First-principles data

Task: estimate the r²SCAN result for manganese iron arsenide (MnFe2As) (#123).
Answer: volume per atom 13.0 Å³ per atom

Q: What does r²SCAN give for calcium titanium tin oxide (Ca2TiSnO6) (#146)?
A: The formation energy is -2.94 eV/atom.

Task: estimate the r²SCAN+rVV10 result for yttrium magnesium nitride (Y3MgN) (#63).
Answer: computed energy gap 0.00 eV

Q: What does r²SCAN, of the electrons alone, at long wavelengths give for strontium tungsten oxide (Sr3WO6) (#148)?
A: The index of refraction (n) is 1.978 and the birefringence magnitude is 0.012.

Q: What does HSE06 give for Co4As3P9 (#146)?
A: The computed energy gap is 0.28 eV.

Q: What does linear response in PBEsol give for intermetallic La2ScMg (#225)?
A: The electron-phonon interaction constant λ is 0.76.

Q: What does r²SCAN+rVV10, at 0 K, by one route give for Rb6ZnS4 (P63mc)?
A: The Ps is 2.7 μC/cm2.

Q: What does the Bethe-Salpeter equation (on r²SCAN's bands) give for lithium copper titanium sulfide (Li2Cu2TiS4) (#121)?
A: The E(S1) − E(T1) is 51.1 meV and the lowest singlet exciton binding energy from the Bethe–Salpeter equation is 0.641 eV.

Task: estimate the PBE result for intermetallic CuSn (#191).
Answer: volume per atom 19.9 Å³ per atom
As measured, CuSn (P63/mmc) has a volume of 19.33 Å³/atom (diffraction).

Task: estimate the r²SCAN with spin-orbit coupling result for thallium bismuth telluride (TlBiTe2) (#166).
Answer: electronic band gap (r2SCAN meta-GGA, SOC included) 0.05 eV and topologically nontrivial band gap (r2SCAN) 0.00 eV

Task: estimate the HSE06 result for Ba2Mn2SbAsF2 (#129).
Answer: computed energy gap 1.50 eV

Task: estimate the PBEsol result for scandium molybdenum boride (ScMo2B4) (#71).
Answer: formation energy -0.74 eV/atom

Task: estimate the r²SCAN result for rubidium bismuth bromide (RbBi2Br7) (#2).
Answer: ε∞ 4.32

Q: What does harmonic phonons in HSE06 (as a correction to r²SCAN's) give for lithium lutetium oxide (LiLuO2) (#141) (element: Li)?
A: The HSE06 rms displacement of Li along one axis at 0 K is 0.105 Å and the HSE06 rms displacement of Li along one axis at 298 K is 0.173 Å.

Q: What does LDA give for LiBS2 (#122)?
A: The absorption length at 30.4 nm (TDDFT) is 197.1 nm, the absorption length at 58.4 nm (TDDFT) is 14.6 nm, the reflectivity at 30.4 nm (TDDFT) is 0.30 %, the reflectivity at 58.4 nm (TDDFT) is 14.9 % and the ratio of the absorption depth at 30.4 nm to that at 58.4 nm is 13.5.

Q: What does optB86b-vdW give for sodium indium bromide (NaInBr2) (#63)?
A: The net spin moment is 0.00 μ_B/atom.